Simulation summary

With GGA-PBE, we obtain for hexagonal H4NF ([1-100], [0001] shear strain component = +6.75%) (remark: without LO-TO splitting) a maximum zone-center phonon frequency (no LO-TO splitting) of 3085 cm^-1. When unstrained H4NF (P63mc) is measured, the highest zone-centre phonon is 2876 cm⁻¹ (powder, Raman spectroscopy). Calculations on Ge2HfTiO6 (space group No. 107) with r²SCAN (remark: without LO-TO splitting) yield a maximum zone-center phonon frequency (no LO-TO splitting) of 867 cm^-1. With SevenNet-l3i5 (machine-learned potential), we obtain for Co2RuSi6 (space group No. 164) (remark: without LO-TO splitting) a maximum zone-center phonon frequency (no LO-TO splitting) of 430 cm^-1. Calculations on ZnCdSe2 (space group No. 156) with Stillinger-Weber (force field) (remark: without LO-TO splitting) yield a maximum zone-center phonon frequency (no LO-TO splitting) of 318 cm^-1. With PBE+D3(BJ), we obtain for HgCdSTe (space group No. 156) (uniaxially strained by +1% along [0001]) (remark: without LO-TO splitting) a maximum zone-center phonon frequency (no LO-TO splitting) of 251 cm^-1. Calculations on an isolated sheet of antimony(III) telluride (Sb2Te3) with PET-OMAD-S+D3(BJ) (machine-learned potential) (remark: without LO-TO splitting) yield a maximum zone-center phonon frequency (no LO-TO splitting) of 184 cm^-1. Calculations on In2Ga2AlSb5 (space group R3m) (-0.75% biaxial strain in the (0001) plane) with r²SCAN (remark: without LO-TO splitting) yield a maximum zone-center phonon frequency (no LO-TO splitting) of 319 cm^-1. Calculations on potassium niobium oxide (KNbO3) (space group No. 99) (uniaxially strained by +1.6% along [100]) with GGA-PBEsol (remark: without LO-TO splitting) yield a maximum zone-center phonon frequency (no LO-TO splitting) of 568 cm^-1. Experiment gives unstrained KNbO3 (orthorhombic perovskite, Amm2) a highest zone-centre phonon of 600 cm⁻¹ (ceramic, 300 K, Raman). With MACE-MPA-0 (machine-learned potential), we obtain for TiZnCu2S4 (space group No. 31) (remark: without LO-TO splitting) a maximum zone-center phonon frequency (no LO-TO splitting) of 389 cm^-1. Calculations on ceria (cerium dioxide) (ε_biax = +1.5% in the (111) plane) with GGA-PBEsol (remark: without LO-TO splitting) yield a maximum zone-center phonon frequency (no LO-TO splitting) of 427 cm^-1. As measured, unstrained CeO2 (cubic fluorite, Fm-3m) has a highest zone-centre phonon of 462 cm⁻¹ (powder, Raman spectroscopy). Calculations on wurtzite cadmium selenide (ε_biax = -1.2% in the (0001) plane) with GGA-PBE (remark: without LO-TO splitting) yield a maximum zone-center phonon frequency (no LO-TO splitting) of 176 cm^-1. Calculations on Hg2SeTe (space group No. 156) with PET-OMat-S (machine-learned potential) (remark: without LO-TO splitting) yield a maximum zone-center phonon frequency (no LO-TO splitting) of 146 cm^-1. With GGA-PBE, we obtain for SrFBr (space group No. 194) (remark: without LO-TO splitting) a maximum zone-center phonon frequency (no LO-TO splitting) of 273 cm^-1. Calculations on V2CuAl (space group P3m1) with SevenNet-0 (machine-learned potential) (remark: without LO-TO splitting) yield a maximum zone-center phonon frequency (no LO-TO splitting) of 301 cm^-1. Calculations on ferroelectric LN (space group No. 161) (ε_biax = -3% in the (0001) plane) with LDA (remark: without LO-TO splitting) yield a maximum zone-center phonon frequency (no LO-TO splitting) of 902 cm^-1. Measurements on unstrained LiNbO3 (R-3) find a highest zone-centre phonon of 738 cm⁻¹ (powder, Raman scattering). Calculations on B3As2Sb (space group No. 156) with GGA-PBEsol (remark: without LO-TO splitting) yield a maximum zone-center phonon frequency (no LO-TO splitting) of 694 cm^-1.